Computed values

Formula; Space group; Case; experiment; Theory; Remark; Total magnetic moment per atom [Bohr magnetons per atom]
NiFe; Pm-3m; -; Fe0.5Ni0.5 (alloy, Fm-3m): saturation moment per atom = 1.56 μB (single crystal, 300 K, disordered, volume magnetization); DFT (PBE); -; 1.77
CoNi3O4; Cmmm; +3% uniaxial strain along [001], other dimensions held; -; DFT (PBE); -; 1.09
H2MnO2; C2/m; -; -; rev-vdW-DF2; -; 0.00
Ni2Pt3Co3; R3m; -; -; r2SCAN meta-GGA; -; 1.05
double perovskite ReZnBa2O6; -; -; net moment = 0.024 μB/atom (roughly, the net moment of a canted ferromagnet, at 2 K, by SQUID magnetometry, on a polycrystal); r2SCAN meta-GGA; -; 0.10
HfMnSi; Cmcm; -; -; DFT (PBE); -; 0.40
SnCoLa2O6; P4/mmm; -; -; DFT (PBEsol); doubtful; 0.06
Al3NiCoRu; P4mm; keeping the RuIrNiAl3 lattice; -; SCAN; -; 0.09
Sn2WFe; P21; biaxial ε_∥ = +2.4%, (010) plane; -; DFT (PBEsol); -; 0.53
Mn2P; P-62m; -; -; DFT (PBEsol); -; 1.15
Nb2MnC2; P4/mbm; -; -; DFT (PBE); -; 0.30
Al2CrMn; Fm-3m; -; -; DFT (PBE); -; 1.10
Ni2TmB2C; I4/mmm; -; -; DFT (PBE); -; 0.24
AlFe2Mo; I4/mmm; (001) biaxial strain, ε_∥ = -4.5%, ε_⊥ = 0; -; DFT (PBE); -; 0.00
TiFeO2F2; C2/c; -; -; r2SCAN meta-GGA; -; 0.00
FeCoPt; Imm2; -; -; DFT (PBE); -; 1.58
Al9Co2Eu; P6/mmm; pressure: 15 GPa; -; SCAN; -; 0.59
NiCo; Fd-3m; -; NiCo (alloy, Fm-3m): saturation moment per atom = 1.235 μB (magnetic induction); revTPSS; -; 1.13
MnFeNi2P2; Pmn21; -1% uniaxial strain along [100]; -; DFT-LDA; -; 0.56
Ir; Im-3m; -; -; DFT (PBEsol); doubtful; 0.40
MnRb2Se2; Ibam; -; -; PBEsol+U; -; 1.00
WFe2Ba3O9; P63mc; -; -; PBE+U; -; 0.00
MnCoSr2O5; P4/mmm; [001] axis strained uniaxially by +2.4%; -; DFT (PBE); -; 0.63
Cu2MgO3; Cmc21; -; -; DFT (PBEsol); -; 0.25
NiFeF4; Cmmm; -; -; DFT (PBE); -; 1.00
CrSBr; -; sheet, +2.4% in-plane uniaxial strain perpendicular to the shortest lattice vector, other dimensions fixed; -; PBE+U; -; 1.00
FePt3; Pm-3m; keeping the Ni3Fe lattice; unstrained FePt3 (disordered fcc, Fm-3m): saturation moment per atom = 1 μB (disordered by cold working, low temperature); DFT-LDA; -; 0.00
InFe2P; P21; -; -; LAK; -; 1.01
Mn9K2O19; C2/m; -; -; PBE+U; -; 0.90
PtFe; Pm-3m; on the lattice of MnFe; unstrained PtFe (L1_0, P4/mmm): saturation moment per atom = 1.7 μB (approximate value, magnetometry); BLYP; -; 1.56
VHfTe4; -; sheet; -; DFT (PBE); -; 0.00
Ni; Fm-3m; -; saturation moment per atom = 0.61 μB (fcc, 0 K); SCAN; -; 0.74